Calculated properties

| compound | space group | case | method | result | experiment |
|---|---|---|---|---|---|
| PtNi2 | Immm | -3% [100] uniaxial strain | MEAM (force field) | volume 12.2 Å³ per atom | - |
| Ba2ZnGeO5 | Pmm2 | - | SCAN | density of states within about 0.2 eV of the Fermi level 0.102 states/eV per atom | - |
| HfZr3Se8 | P-4m2 | pressure: 1.5 GPa | LDA | change in volume -1.570 % | - |
| FePt2Ni | P4/mmm | (110) in-plane biaxial strain of +1% | EAM (force field) | volume 12.8 Å³ per atom | - |
| AgAl | R-3m | ε = -3% along [1-100], all other strain components zero | MACE-MPA-0 (machine-learned potential) | energy relative to the unstrained cell 5.198 meV/atom; uniaxial stress, positive in tension -3.578 GPa | - |
| MgZrBi2 | R-3m | -1% [0001] uniaxial strain | r2SCAN | density of states within about 0.2 eV of the Fermi level 0.323 states/eV per atom; mean Fermi velocity 5.380 10⁵ m/s | - |
| fluorite-type Al2Cu | - | - | PBEsol | volume 15.7 Å³ per atom | Al2Cu (I4/mcm): volume 14.96 Å³/atom (diffraction) |
| TiCoNi2Al2 | Amm2 | - | PET-OMat-S (machine-learned potential) | lowest optical phonon at the zone centre (negative if imaginary) 158.1 cm⁻¹ | - |